How well do first-principles methods describe Na2Cu(OH)4 (Pna21)?

### Volume
| source | value | notes |
|---|---|---|
| r2SCAN+U | 8.99 Å³/atom | calculated |
| r2SCAN | 9.01 Å³/atom | calculated |
| expt. | 9.28 Å³/atom | diffraction |